Simulation summary

DFT (PBEsol) gives MoCo9 (space group P-6m2) a lattice parameter a of 2.512 Å, a lattice parameter c of 20.01 Å, a mass density of 9.508 g/cm3, an average nearest-neighbor distance ⟨dNN⟩ of 2.440 Å, a shortest Co nearest-neighbour distance of 2.429 Å and a longest center-to-vertex distance in the Co coordination polyhedron of 2.623 Å. DFT (PBEsol) predicts that AuVO2 (space group R-3m) (spins ferromagnetic) has a density of states within about 0.4 eV of the Fermi energy of 0.496 states/eV per atom, a near-EF spin polarization of 55.78 % and a maximum atom-resolved spin moment of 0.759 μ_B. DFT-LDA gives Nb2TiVO8 (space group Pmmm) a computed band-gap energy of 0.00 eV. DFT (PBEsol) gives Cr2Ir3Cu3 (space group P-4m2) (pressurized to 15 GPa) a net spin moment of 0.53 Bohr magnetons per atom. PBE+D3(BJ) predicts that Ga3SbTe6 (space group R3m) has a V/N of 27.2 Å³ per atom. DFT (PBEsol) gives Mn4Co4CN (space group P4/mmm) (pressurized to 1.5 GPa) a V/N of 10.2 Å³ per atom. DFT (PBEsol) gives diamond (carbon) (+2% (001) biaxial strain, out-of-plane dimension fixed) a lowest zone-center optical phonon frequency (negative if imaginary) of 1250 cm^-1. DFT (PBE) predicts that Pt2Ni6GeSi7 (space group Pm) ((001) in-plane biaxial strain of -3%) has a computed band-gap energy of 0.00 eV. PET-OMAD-S (machine-learned potential) gives Cs4TiSe4 (space group P-43m) a Hill-averaged shear modulus GH of 6.23 GPa, a Young's modulus (Voigt–Reuss–Hill average) of 16.09 GPa, an elastic constant C11 of 24.01 GPa, an elastic constant C12 of 7.20 GPa and an elastic constant C44 of 5.10 GPa. Experimentally, WSe2 (1H monolayer, P63/mmc) has a hole mass of 0.42 m_e (monolayer, doped, scanning SET compressibility). GFN1-xTB (tight binding) predicts that 2H-tungsten(IV) selenide has a harmonic average of the effective mass of holes over crystal directions of 0.769 m_0. DFT (PBE) gives PbSiGe2 (space group R3m) an E_form of 0.24 eV per atom. DFT (PBE) gives Pt2TlS3 (space group P-3m1) ((0001) in-plane biaxial strain of -1.5%) a computed band-gap energy of 1.10 eV. DFT (PBE) gives InGa2AlSb4 (space group R3m) ((11-20) in-plane biaxial strain of +1%) a lattice parameter a of 4.502 Å, a lattice parameter c of 44.27 Å, a mass density of 4.965 g/cm3, an average nearest-neighbor distance ⟨dNN⟩ of 2.729 Å, a shortest Al nearest-neighbour distance of 2.720 Å and a longest center-to-vertex distance in the Al coordination polyhedron of 2.743 Å. MACE-MPA-0 (machine-learned potential) gives TiCoCuAl (space group Pmmm) a K0 of 149 GPa. r2SCAN meta-GGA predicts that CdMnSe2 (space group Pm) has a mass density of 5.000 g/cm3, an average nearest-neighbor distance ⟨dNN⟩ of 2.566 Å, a lattice parameter a of 7.324 Å, a b-axis length of 4.259 Å, a lattice parameter c of 7.344 Å and a β angle of the conventional unit cell of 109.4 °. MACE-MPA-0 (machine-learned potential) predicts that NbCrN2 (space group P-6m2) has a V/N of 9.8 Å³ per atom. Experimentally, unstrained GeTe (rhombohedral ferroelectric, R3m) has a highest zone-centre phonon of 127 cm⁻¹ (Raman scattering). DFT (PBEsol) gives rhombohedral germanium(II) telluride ((0001) in-plane biaxial strain of +1.5%) (remark: without LO-TO splitting) a maximum zone-center phonon frequency (no LO-TO splitting) of 110 cm^-1. PET-OMAD-S+D3(BJ) (machine-learned potential) gives trigonal Se (space group P3221) a lowest zone-center optical phonon frequency (negative if imaginary) of 125.8 cm^-1. CHGNet 0.3.0 (machine-learned potential) gives InGaZnO4 (space group R3m) (+1% biaxial strain in the (0001) plane) a V/N of 12.3 Å³ per atom. PBE+U predicts that KNiSi2O6 (space group C2/c) has a V/N of 12.0 Å³ per atom. DFT (PBEsol) gives a free-standing 2D crystal of WMoSe4 (ΔL/L0 = +3.6% along the in-plane direction orthogonal to a shortest lattice vector, other dimensions clamped) an ionization potential of 5.33 eV. PET-OMAD-S (machine-learned potential) gives Hf3Ti2N5 (space group R-3m) ((0001) in-plane biaxial strain of -0.75%) a V/N of 10.5 Å³ per atom. DFT (PBEsol) predicts that In4As3Sb (space group Amm2) (remark: doubtful) has an elastic Debye temperature θD of 221.3 K. DFT (PBE) predicts that Ga2AlPAs2 (space group P3m1) (-1.2% [0001] uniaxial strain) has a lattice parameter a of 4.014 Å, a lattice parameter c of 9.682 Å, a mass density of 4.269 g/cm3, an average nearest-neighbor distance ⟨dNN⟩ of 2.425 Å, a shortest As nearest-neighbour distance of 2.457 Å and a longest center-to-vertex distance in the As coordination polyhedron of 2.468 Å.